GGA-PBEsol run on Cd6Si2N in Fm-3m finished: atomic volume = 18.8 Å³ per atom
GFN1-xTB (tight binding) run on Al3AsBP3 in Pmm2, (001) biaxial strain, ε = -1.5% finished: atomic volume = 18.6 Å³ per atom
BLYP run on AuRhTa2 in P4/mmm finished: atomic volume = 17.4 Å³ per atom
PET-OMat-S (machine-learned potential) run on Al7As2P5 in R3m finished: atomic volume = 21.6 Å³ per atom
optPBE-vdW run on Hf4In6MgZn in C2/m finished: atomic volume = 21.4 Å³ per atom
HSE run on Pb2Ge2STe3 in R3m, +3.6% biaxial strain in the (0001) plane finished: atomic volume = 30.2 Å³ per atom
r²SCAN run on InLi2NaP2 in P-3m1 finished: atomic volume = 18.0 Å³ per atom
r²SCAN run on Al3InS4Se2 in Cm finished: atomic volume = 26.2 Å³ per atom
HISS run on CoGd2Ir5Pt4 in Immm (remark: doubtful: the cell isn't fully relaxed) finished: atomic volume = 17.3 Å³ per atom
GGA-PBEsol run on Pb4HgS3Se2 in I4mm finished: atomic volume = 25.7 Å³ per atom
GGA-PBEsol run on K2SrTa2O7 in I4/mmm, at 12 GPa finished: atomic volume = 13.0 Å³ per atom; vs observed: K2SrTa2O7 (I4/mmm) at ambient pressure: volume 14.42 Å³/atom (diffraction)
GGA-PBEsol run on LiMgCuSn in F-43m finished: atomic volume = 16.3 Å³ per atom